First-principles data

PBEsol+D3(BJ)-ATM gives orthorhombic Li-Zr-Nb-Ag compound LiZrNbAg in Pmm2 (+1% isotropic strain within the (100) plane) a volume of 17.1 Å³/atom.

PET-OMat-S (machine-learned potential) predicts that cubic Laves phase ScAl₂ (under 9 GPa pressure) has a volume of 16.7 Å³/atom.

revTPSS predicts that rhombohedral TaGe₂Sb in R3m has a volume of 20.2 Å³/atom.

PW91 gives orthorhombic TiSi₂O₆ in C222 a volume of 16.1 Å³/atom.

PBE+D3(BJ) gives rhombohedral TlGaSeTe in R3m a volume of 29.5 Å³/atom.

EAM (force field) gives rhombohedral Co-Pd compound CoPd in R3̄m (-1.5% isotropic strain within the (101̄0) plane) a volume of 13.0 Å³/atom.

In experiments on Fe3C (Pnma), the volume is 9.70 Å³/atom (300 K, diffraction). LDA predicts that orthorhombic iron carbide Fe₃C in Pnma (remark: doubtful) has a volume of 8.6 Å³/atom.

PBE gives PbSi2Ge3 in C2221 a volume of 25.0 Å³/atom.

PET-OMAD-S (machine-learned potential) gives WMoN2 in P3m1 (-3% biaxial strain in the (10-10) plane) a volume of 11.4 Å³/atom.

PBE gives tetragonal barium zirconium titanium oxide Ba₂ZrTiO₆ in P4/mmm (under 8 GPa pressure) a volume of 13.4 Å³/atom.

r²SCAN gives trigonal Ni-Al compound Ni₂Al in P3̄m1 (uniaxially strained by +4.5% along [112̄0]) a volume of 11.3 Å³/atom.

PBE gives Cd3HgS3Se in P3m1 a volume of 27.2 Å³/atom.

When unstrained MnTiO3 (R-3) is measured, the volume is 10.89 Å³/atom (diffraction). rigid-ion Morse (force field) predicts that MnTiO₃-I (-4.5% isotropic strain within the (0001) plane) has a volume of 10.5 Å³/atom.

In the lab, unstrained Cd2As2O7 (C2/m) shows a volume of 13.55 Å³/atom (293 K, diffraction). LDA gives thortveitite-type Cd₂As₂O₇ (-0.75% isotropic strain within the (001) plane) a volume of 13.3 Å³/atom.

When TaN (P6/mmm) is measured, the volume is 11.28 Å³/atom (diffraction). r²SCAN predicts that delta-TaN in Fm-3m has a volume of 10.7 Å³/atom.

In the lab, IrO2 (P42/mnm) shows a volume of 10.68 Å³/atom (diffraction). PBE predicts that anatase IrO₂ in I4₁/amd has a volume of 12.4 Å³/atom.

PBEsol gives TiCo in Pm-3m (-4.5% biaxial strain in the (001) plane) (remark: doubtful) a volume of 12.3 Å³/atom.

Measurements on unstrained NaSb (P21/c) find a volume of 29.80 Å³/atom (diffraction). PET-OMat-S (machine-learned potential) predicts that monoclinic sodium antimonide NaSb in P2₁/c (uniaxially strained by -1.5% along [100]) has a volume of 30.5 Å³/atom.

PET-OMat-S (machine-learned potential) gives tetragonal yttrium indium nitride YInN₂ in P4/mmm a volume of 14.0 Å³/atom.

MACE-MPA-0 (machine-learned potential) predicts that orthorhombic potassium lanthanum ruthenium oxide KLaRu₂O₆ in Amm2 (+2.4% isotropic strain within the (001) plane) has a volume of 13.0 Å³/atom.

PET-OMat-S (machine-learned potential) gives trigonal GaAlNP in P3m1 (uniaxially strained by +2.4% along [112̄0]) a volume of 16.1 Å³/atom.

PBE predicts that tetragonal Tl-Ga-Bi compound TlGaBi₂ in P4/mmm (uniaxially strained by -1.6% along [100]) has a volume of 29.6 Å³/atom.

r2SCAN+D3(BJ) predicts that tetragonal tin magnesium oxide SnMgO₂ in P4mm has a volume of 17.2 Å³/atom.

MACE-MPA-0+D3(BJ) (machine-learned potential) predicts that orthorhombic hafnium titanium oxide HfTi₃O₈ in Immm (uniaxially strained by -1% along [010]) has a volume of 10.9 Å³/atom.